{"compound": "HfPtSi", "space_group": "F-43m", "system": "+3% [001] uniaxial strain", "method": "GW (G0W0 from PBE)", "calculated smallest direct gap [eV]": 2.203}
{"compound": "Al2PAs", "space_group": "R3m", "system": "biaxially strained by -1% in the (0001) plane", "method": "GGA-PBE", "calculated smallest direct gap [eV]": 2.239}
{"compound": "ZrHfO4", "space_group": "P2_1/c", "system": "-2.25% [001] uniaxial strain", "method": "GGA-PBEsol", "calculated smallest direct gap [eV]": 3.738}
{"compound": "Pb4PtO6", "space_group": "R-3c", "method": "HSE06@PBE", "calculated smallest direct gap [eV]": 1.335}
{"compound": "Ba2ZrTiO6", "space_group": "Fm-3m", "system": "-0.8% biaxial strain in the (110) plane", "method": "GGA-PBE", "calculated smallest direct gap [eV]": 2.204}
{"compound": "TiO2", "space_group": "P4_2/nmc", "system": "constrained to the HfO2 lattice", "method": "LDA (VWN)", "calculated smallest direct gap [eV]": 2.024, "experimental value": "unstrained TiO2 (anatase, I41/amd): smallest direct gap 3.5 eV"}
{"compound": "MgPbSSe", "space_group": "R3m", "method": "HSE06", "calculated smallest direct gap [eV]": 1.747}
{"compound": "GaAlS3", "space_group": "Cm", "method": "HSE06@PBE", "calculated smallest direct gap [eV]": 2.341}
{"compound": "hexagonal La2O2S", "space_group": "P-3m1", "system": "+1.5% biaxial strain in the (0001) plane, other dimensions held", "method": "PBE0", "calculated smallest direct gap [eV]": 5.174}
{"compound": "HfZrN2O", "space_group": "Cm", "system": "biaxially strained by +1.5% in the (010) plane", "method": "HSE06@PBE", "calculated smallest direct gap [eV]": 3.265}
{"compound": "K2NaCl3", "space_group": "P-3m1", "system": "+2.4% biaxial strain parallel to (0001), zero out-of-plane strain", "method": "HSE06@PBE", "calculated smallest direct gap [eV]": 6.066}
{"compound": "zinc-blende ZnS", "space_group": "F-43m", "system": "+1% biaxial strain in the (111) plane, other dimensions held", "method": "PBE0@PBE", "calculated smallest direct gap [eV]": 3.928, "experimental value": "unstrained ZnS (β, F-43m): band gap 3.54 eV (300 K)"}
{"compound": "SnGeSi2O8", "space_group": "Cmm2", "method": "AM05", "calculated smallest direct gap [eV]": 1.893}
{"compound": "BaCaTi2O6", "space_group": "P4/mmm", "method": "LDA+U", "calculated smallest direct gap [eV]": 2.305}
{"compound": "Sn3Ge3N8", "space_group": "R3", "system": "biaxially strained by -2.4% in the (0001) plane", "method": "HSE06@PBE", "calculated smallest direct gap [eV]": 2.115}
{"compound": "AuTlI4", "space_group": "P2_1/c", "method": "HSE06", "calculated smallest direct gap [eV]": 0.668}
{"compound": "B1 PbTe", "system": "biaxially strained by -1% in the (001) plane", "method": "GGA-PBE", "calculated smallest direct gap [eV]": 0.758, "experimental value": "unstrained PbTe (rocksalt, Fm-3m): smallest direct gap 0.32 eV (300 K, direct)"}
{"compound": "Ga2TeSe", "space_group": "P-6m2", "system": "-2% [11-20] uniaxial strain", "method": "HSE06", "calculated smallest direct gap [eV]": 1.073, "experimental value": "GaTe0.5Se0.5 (alloy, monoclinic, C2/m): band gap 1.8 eV (nanostructure, photoluminescence)"}
{"compound": "Ba3GeS4", "space_group": "Pm-3m", "method": "GGA-PBEsol", "calculated smallest direct gap [eV]": 1.347}
{"compound": "NaI", "space_group": "Fm-3m", "system": "at 1 GPa", "method": "GLLB-SC", "calculated smallest direct gap [eV]": 6.790, "experimental value": "NaI (Fm-3m) at ambient pressure: band gap 6.0 eV"}
{"compound": "PbZnGeSe4", "space_group": "I-4", "method": "r²SCAN", "calculated smallest direct gap [eV]": 1.315}
{"compound": "InP", "system": "biaxially strained by -2% in the (001) plane", "method": "GGA-PBE", "calculated smallest direct gap [eV]": 0.475, "experimental value": "unstrained InP (zinc blende, F-43m): band gap 1.34 eV (300 K)"}
{"compound": "AlNbO4", "space_group": "Pnc2", "method": "HSE03", "calculated smallest direct gap [eV]": 4.607}
{"compound": "In2ClI", "space_group": "Amm2", "method": "GW (G0W0 from PBE)", "calculated smallest direct gap [eV]": 2.044}
{"compound": "Ca3PCl3 perovskite", "system": "+2.4% [110]/[001] shear strain", "method": "GW (G0W0 from PBE)", "calculated smallest direct gap [eV]": 3.363}
{"compound": "Pb3Zr2TiO9", "space_group": "Amm2", "system": "biaxially strained by -3% in the (100) plane", "method": "r²SCAN0", "remark": "doubtful: the step to a band edge, which was taken from another method's bands, may not hold here", "calculated smallest direct gap [eV]": 5.090}
{"compound": "γ-In2S3", "system": "biaxially strained by +2% in the (0001) plane", "method": "GW (G0W0 from LDA)", "calculated smallest direct gap [eV]": 1.708, "experimental value": "unstrained In2S3 (β, I41/amd): smallest direct gap 2.0 eV (300 K, optical)"}
{"compound": "w-BAs", "system": "+2% biaxial strain parallel to (0001), zero out-of-plane strain", "method": "GW (G0W0 from PBE)", "calculated smallest direct gap [eV]": 2.372, "experimental value": "unstrained BAs (F-43m): smallest direct gap 4.12 eV (298 K, ellipsometry)"}
{"compound": "SrMgF4", "space_group": "P4/nmm", "method": "PBE0", "calculated smallest direct gap [eV]": 8.893}
{"compound": "Ti2Cl3I3", "space_group": "Pm", "system": "+1.5% uniaxial strain along [010]", "method": "vdW-DF-cx", "remark": "doubtful: the gap is so narrow that the bands may be crossed or inverted", "calculated smallest direct gap [eV]": 0.088}
{"compound": "Li8SiGeO8", "space_group": "Amm2", "system": "-0.8% [010] uniaxial strain", "method": "HSE06@PBE", "calculated smallest direct gap [eV]": 6.530}
{"compound": "InGa2ScN4", "space_group": "P3m1", "method": "GW (G0W0 from PBE)", "calculated smallest direct gap [eV]": 1.973}